Calculated properties

Q: What does DFT-r2SCAN give for PdInSn (R-3m, rhombohedral) (non-spin-polarized)?
A: The bulk modulus is 86 GPa.

Q: What does DFT-PBE give for MgCr2VO6 (R3, rhombohedral)?
A: The net magnetic moment is 0.10 μB/atom.

Task: estimate the DFT-r2SCAN result for CaCu3Al4O12 (Im-3, cubic).
Answer: largest atomic moment 0.08 μB, magnetisation 0.06 T, size of the spin polarisation at Fermi level 83 % and lead of parallel spins over the best other order 5 meV per magnetic atom

Task: estimate the r²SCAN+rVV10 result for TlMn3AlO8 (Cm, monoclinic).
Answer: net magnetic moment 0.00 μB/atom

Task: estimate the r²SCAN+rVV10 result for magnesite (magnesium carbonate) (R-3c, rhombohedral).
Answer: calculated least direct gap 6.39 eV

Task: estimate the r²SCAN+U result for CoCrO3 (R-3).
Answer: volume 9.1 Å³/atom

Task: estimate the r²SCAN+rVV10 result for CdZn2SnTe4 (R3m, rhombohedral).
Answer: volume 30.8 Å³/atom

Q: What does DFT-r2SCAN give for ScMgTl (Cmmm, orthorhombic)?
A: The density is 6.74 g/cm³, the energy above competing phases is 53 meV/atom, the cohesive energy is 2.85 eV/atom and the states at Fermi level is 0.69 per eV per atom.

Q: What does DFT-HSE06 give for lithium oxalate (Li2C2O4) (Pnnm, orthorhombic)?
A: The net magnetic moment is 0.00 μB/atom.

Q: What does DFT-r2SCAN give for Np2MoO7 (Cmcm, orthorhombic)?
A: The density is 7.30 g/cm³, the energy above competing phases is 67 meV/atom and the cohesive energy is 6.40 eV/atom.

Task: estimate the DFT-r2SCAN result for Na2CuFe2O6 (C2, monoclinic).
Answer: largest atomic moment 3.80 μB, magnetisation 0.00 T and lead of parallel spins over the best other order -53 meV per magnetic atom

Q: What does DFT-r2SCAN give for Mn3Fe3Al2C (R3m, rhombohedral)?
A: The density is 6.19 g/cm³, the energy above competing phases is 65 meV/atom, the cohesive energy is 4.39 eV/atom and the states at Fermi level is 0.43 per eV per atom.

Task: estimate the r²SCAN+U result for CuVF7 (P21/m).
Answer: density 3.31 g/cm³ and energy above competing phases 21 meV/atom

Task: estimate the r²SCAN+U result for Na3MnNbO5 (P-1, triclinic).
Answer: formation energy -2.38 eV/atom

Task: estimate the DFT-r2SCAN result for BaMg2(PO4)2 (P-3).
Answer: calculated band gap 5.49 eV

Task: estimate the r²SCAN+rVV10 result for Bi2AuO2I3 (Cmme, orthorhombic).
Answer: net magnetic moment 0.00 μB/atom

Task: estimate the DFT-r2SCAN result for LiBH4 (I-42m).
Answer: energy above competing phases 26 meV/atom

Q: What does DFT-r2SCAN give for MgZnTcO4 (Imm2)?
A: The density is 5.53 g/cm³ and the cohesive energy is 5.03 eV/atom.

Task: estimate the r²SCAN+rVV10 result for CsMnFeSe3 (C2221, orthorhombic).
Answer: net magnetic moment 0.00 μB/atom

Task: estimate the DFT-PBE result for Co5Pt13Sn2 (P4/mmm, tetragonal).
Answer: formation energy -0.14 eV/atom

Q: What does DFT-PBE give for beta-gallium(II) sulfide (P63/mmc, hexagonal)?
A: The volume is 25.4 Å³/atom.
In the lab, it shows a volume of 21.57 Å³/atom (diffraction).

Task: estimate the r²SCAN+rVV10 result for Pb3Bi2Te6 (R-3m, rhombohedral).
Answer: net magnetic moment 0.00 μB/atom

Task: estimate the r²SCAN+U result for NaMgMn(PO4)2 (Cm).
Answer: largest atomic moment 3.32 μB, magnetisation 0.00 T and lead of parallel spins over the best other order -3 meV per magnetic atom

Task: estimate the r²SCAN+U+rVV10 result for sodium manganese dioxide (NaMnO2) (Pnnm, orthorhombic).
Answer: density 4.13 g/cm³
In experiments on NaMnO2 (β, Pmmn), the density is 4.2 g/cm³.